According to HSE06, In2GaAlAs3P in Cm (-2% biaxial strain in the (001) plane) has a unit cell dimension a of 13.41 angstrom, a cell parameter along the b axis of 4.045 angstrom, a c-axis length of 7.248 angstrom, a density of 4.976 g cm⁻³, an average distance from each atom to its closest neighbor of 2.445 angstrom and a d<sub>min</sub>(In–first shell) of 2.524 angstrom. At the r2SCAN+D3(BJ) level, SnPtS<sub>4</sub> in P-3m1, no. 164 (at 0.5 GPa) shows a unit cell dimension a of 3.594 angstrom, a c-axis length of 10.98 angstrom, a density of 5.974 g cm⁻³, an average distance from each atom to its closest neighbor of 2.473 angstrom, a d<sub>min</sub>(Sn–first shell) of 2.550 angstrom and a longest Sn–neighbour distance in the first coordination sphere of 2.550 angstrom. At the r²SCAN level, LaNiSiN in P4/nmm, no. 129 shows a unit cell dimension a of 3.826 angstrom, a c-axis length of 8.320 angstrom, a density of 6.536 g cm⁻³ and an average distance from each atom to its closest neighbor of 2.077 angstrom. According to HSE06+D3, IrSeF in R3m, no. 160 has a unit cell dimension a of 3.457 angstrom, a c-axis length of 15.09 angstrom, a density of 9.257 g cm⁻³, an average distance from each atom to its closest neighbor of 2.316 angstrom and an average distance from Se to its 3 nearest neighbors of 2.357 angstrom. At the r2SCAN+D3(BJ) level, TiMo<sub>3</sub>S<sub>2</sub>Se<sub>6</sub> in P3m1, no. 156 (biaxially strained by -1.5% in the (0001) plane) shows a unit cell dimension a of 3.256 angstrom, a c-axis length of 25.67 angstrom, a density of 6.157 g cm⁻³, an average distance from each atom to its closest neighbor of 2.479 angstrom, a d<sub>min</sub>(Ti–first shell) of 2.503 angstrom and a longest Ti–neighbour distance in the first coordination sphere of 2.509 angstrom. At the r²SCAN level, SnGeSi<sub>4</sub> in Imm2, no. 44 shows a unit cell dimension a of 3.995 angstrom, a cell parameter along the b axis of 4.000 angstrom, a c-axis length of 17.05 angstrom, a density of 3.702 g cm⁻³ and an average distance from each atom to its closest neighbor of 2.425 angstrom. According to r²SCAN, MgGeN<sub>2</sub> (magnesium germanium nitride) in R3m, no. 160 (uniaxial strain ∥ [0001]: +0.5%) has a unit cell dimension a of 3.196 angstrom, a c-axis length of 16.23 angstrom, a density of 4.334 g cm⁻³, an average distance from each atom to its closest neighbor of 1.875 angstrom, a d<sub>min</sub>(Ge–first shell) of 1.758 angstrom and a longest Ge–neighbour distance in the first coordination sphere of 1.758 angstrom. When unstrained MgGeN2 (Pna21) is measured, the density is 4.41 g/cm³ (X-ray density, X-ray powder diffraction). At the r²SCAN level, CaSnTe2 in P4/mmm (-4.5% biaxial strain in the (001) plane) shows a unit cell dimension a of 4.316 angstrom, a c-axis length of 6.446 angstrom, a density of 5.726 g cm⁻³, an average distance from each atom to its closest neighbor of 3.052 angstrom, a d<sub>min</sub>(Ca–first shell) of 3.052 angstrom and a longest Ca–neighbour distance in the first coordination sphere of 3.223 angstrom. At the r²SCAN level, C15 TaCr<sub>2</sub> shows a unit cell dimension a of 6.894 angstrom, a density of 11.55 g cm⁻³, an average distance from each atom to its closest neighbor of 2.577 angstrom, a d<sub>min</sub>(Ta–first shell) of 2.858 angstrom and a longest Ta–neighbour distance in the first coordination sphere of 2.985 angstrom. Experiment gives TaCr2 (Fd-3m) a = 6.947 Å (MgCu2 type). Experiment gives TaCr2 (phase not stated) a density of 11.23 g/cm³ (X-ray density). According to r²SCAN, YAg2Zn2 in I4/mmm (+2.4% biaxial strain in the (110) plane) has a unit cell dimension a of 4.114 angstrom, a c-axis length of 11.69 angstrom, a density of 7.314 g cm⁻³, an average distance from each atom to its closest neighbor of 2.675 angstrom, a d<sub>min</sub>(Ag–first shell) of 2.659 angstrom and a longest Ag–neighbour distance in the first coordination sphere of 2.968 angstrom. At the HSE06 level, Cd2HgS2Te in Imm2 (-1.5% biaxial strain in the (010) plane) shows a unit cell dimension a of 4.269 angstrom, a cell parameter along the b axis of 13.16 angstrom, a c-axis length of 6.000 angstrom, a density of 6.079 g cm⁻³, an average distance from each atom to its closest neighbor of 2.588 angstrom and a d<sub>min</sub>(Hg–first shell) of 2.576 angstrom. According to r²SCAN, La<sub>2</sub>GaTe in P4/mmm, no. 123 has a unit cell dimension a of 4.535 angstrom, a c-axis length of 6.403 angstrom, a density of 5.991 g cm⁻³ and an average distance from each atom to its closest neighbor of 3.202 angstrom. At the r²SCAN level, MgPd<sub>2</sub>Au in C2/m, no. 12 shows a unit cell dimension a of 5.778 angstrom, a cell parameter along the b axis of 5.773 angstrom, a c-axis length of 3.797 angstrom, a density of 11.38 g cm⁻³, an average distance from each atom to its closest neighbor of 2.787 angstrom and an average distance from Au to its 12 nearest neighbors of 2.821 angstrom. According to r²SCAN, ZrRuAl in Cmcm has a unit cell dimension a of 4.097 angstrom, a cell parameter along the b axis of 9.345 angstrom, a c-axis length of 5.373 angstrom, a density of 7.080 g cm⁻³ and an average distance from each atom to its closest neighbor of 2.643 angstrom. At the r²SCAN level, Sr<sub>3</sub>Ga<sub>3</sub>Ge<sub>2</sub>SbO<sub>14</sub> in P321, no. 150 shows a unit cell dimension a of 8.380 angstrom, a c-axis length of 5.130 angstrom, a density of 5.125 g cm⁻³, an average distance from each atom to its closest neighbor of 1.893 angstrom, a d<sub>min</sub>(Ga–first shell) of 1.834 angstrom and a longest Ga–neighbour distance in the first coordination sphere of 1.868 angstrom. At the r2SCAN+D3(BJ) level, Sb2Te3 in C2/m shows a unit cell dimension a of 7.387 angstrom, a cell parameter along the b axis of 4.260 angstrom, a c-axis length of 10.58 angstrom, a density of 6.247 g cm⁻³, an average distance from each atom to its closest neighbor of 3.026 angstrom and an average distance from Sb to its 6 nearest neighbors of 3.077 angstrom. As measured, Sb2Te3 (R-3m) has a density of 6.5 g/cm³ (300 K). According to r2SCAN+rVV10, SnSb<sub>4</sub>Se<sub>7</sub> in P-3m1, no. 164 has a unit cell dimension a of 4.059 angstrom, a c-axis length of 22.78 angstrom, a density of 5.919 g cm⁻³ and an average distance from each atom to its closest neighbor of 2.851 angstrom. According to PBEsol, Cs2HgPo2 in C2/m (+1.5% uniaxial strain along [001]) has a unit cell dimension a of 16.89 angstrom, a cell parameter along the b axis of 5.794 angstrom, a c-axis length of 5.358 angstrom, a density of 5.710 g cm⁻³, an average distance from each atom to its closest neighbor of 3.208 angstrom and a d<sub>min</sub>(Po–first shell) of 2.715 angstrom. According to r²SCAN, Au<sub>2</sub>Ag<sub>8</sub>InSb in C2/m, no. 12 (at 2.5 GPa) has a unit cell dimension a of 8.258 angstrom, a cell parameter along the b axis of 8.193 angstrom, a c-axis length of 6.665 angstrom, a density of 11.55 g cm⁻³, an average distance from each atom to its closest neighbor of 2.886 angstrom and a d<sub>min</sub>(Au–first shell) of 2.908 angstrom. At the HSE06 level, ilmenite-type ZnGeO3 in R-3 shows a unit cell dimension a of 4.962 angstrom, a c-axis length of 13.90 angstrom, a density of 6.251 g cm⁻³ and an average distance from each atom to its closest neighbor of 1.894 angstrom. Experimentally, it has a = 4.957, c = 13.86 Å (ilmenite type, high-pressure phase). At the r²SCAN level, KBe<sub>4</sub>As<sub>3</sub> in P4/mmm, no. 123 shows a unit cell dimension a of 3.767 angstrom, a c-axis length of 9.827 angstrom, a density of 3.571 g cm⁻³ and an average distance from each atom to its closest neighbor of 2.420 angstrom. According to rev-vdW-DF2, SiP in P-3m1 has a unit cell dimension a of 3.549 angstrom, a c-axis length of 7.532 angstrom, a density of 2.387 g cm⁻³ and an average distance from each atom to its closest neighbor of 2.284 angstrom. Experiment gives SiP (Cmc21) a density of 2.4 g/cm³ (powder). According to r²SCAN, ScAlN<sub>2</sub> in R3m, no. 160 has a unit cell dimension a of 3.252 angstrom, a c-axis length of 32.47 angstrom, a density of 3.348 g cm⁻³ and an average distance from each atom to its closest neighbor of 1.958 angstrom. According to r²SCAN, W<sub>2</sub>IrNi in Pmm2, no. 25 (uniaxial strain ∥ [100]: -1.5%) has a unit cell dimension a of 2.686 angstrom, a cell parameter along the b axis of 4.360 angstrom, a c-axis length of 4.777 angstrom, a density of 18.36 g cm⁻³, an average distance from each atom to its closest neighbor of 2.666 angstrom and a d<sub>min</sub>(W–first shell) of 2.656 angstrom. According to r²SCAN, VRhZn in P4/nmm, no. 129 (biaxially strained by -2% in the (001) plane) has a unit cell dimension a of 2.914 angstrom, a c-axis length of 9.342 angstrom, a density of 9.180 g cm⁻³, an average distance from each atom to its closest neighbor of 2.561 angstrom, a d<sub>min</sub>(Zn–first shell) of 2.611 angstrom and a longest Zn–neighbour distance in the first coordination sphere of 3.228 angstrom. According to PBEsol, NaTlFe2S4 in C2 has a unit cell dimension a of 6.914 angstrom, a cell parameter along the b axis of 10.49 angstrom, a c-axis length of 5.099 angstrom, a density of 4.618 g cm⁻³, an average distance from each atom to its closest neighbor of 2.378 angstrom and a cell angle beta (conventional cell) of 114.7 degrees. According to r²SCAN, Na<sub>2</sub>LiOCl in P4/mmm, no. 123 has a unit cell dimension a of 4.578 angstrom, a c-axis length of 3.688 angstrom, a density of 2.243 g cm⁻³ and an average distance from each atom to its closest neighbor of 2.241 angstrom. According to r²SCAN, B19 VPt in Pmma (-1.6% uniaxial strain along [010]) has a unit cell dimension a of 4.391 angstrom, a cell parameter along the b axis of 2.638 angstrom, a c-axis length of 4.795 angstrom, a density of 14.71 g cm⁻³, an average distance from each atom to its closest neighbor of 2.638 angstrom and a d<sub>min</sub>(Pt–first shell) of 2.638 angstrom. In experiments on VPt (Pmma), a = 4.42 Å (on the paper's own axes). At the r²SCAN level, SnGeSeTe in R3m, no. 160 shows a unit cell dimension a of 4.205 angstrom, a c-axis length of 22.14 angstrom, a density of 5.849 g cm⁻³, an average distance from each atom to its closest neighbor of 2.826 angstrom, a d<sub>min</sub>(Ge–first shell) of 2.831 angstrom and a longest Ge–neighbour distance in the first coordination sphere of 3.181 angstrom. According to r²SCAN, LiNbO3-type magnesium titanate has a unit cell dimension a of 5.069 angstrom, a c-axis length of 13.74 angstrom, a density of 3.916 g cm⁻³, an average distance from each atom to its closest neighbor of 1.888 angstrom, a d<sub>min</sub>(Mg–first shell) of 2.045 angstrom and a longest Mg–neighbour distance in the first coordination sphere of 2.138 angstrom. Experimentally, MgTiO3 (R3c) has a = 5.077, c = 13.716 Å (LiNbO3-type, quenched from 21 GPa and 1600 °C, measured at ambient pressure, powder X-ray diffraction). Experimentally, MgTiO3 (geikielite, ilmenite type, R-3) has a density of 3.896 g/cm³ (299 K, X-ray diffraction). At the r²SCAN level, Pt<sub>2</sub>Pd<sub>2</sub>Mg in Immm, no. 71 shows a unit cell dimension a of 2.797 angstrom, a cell parameter along the b axis of 3.932 angstrom, a c-axis length of 13.83 angstrom, a density of 13.70 g cm⁻³, an average distance from each atom to its closest neighbor of 2.743 angstrom and an average distance from Mg to its 12 nearest neighbors of 2.776 angstrom. According to r2SCAN+rVV10, GaSiTe in C2/m has a unit cell dimension a of 6.894 angstrom, a cell parameter along the b axis of 3.987 angstrom, a c-axis length of 11.84 angstrom, a density of 4.689 g cm⁻³, an average distance from each atom to its closest neighbor of 2.472 angstrom and an average distance from Si to its 4 nearest neighbors of 2.405 angstrom.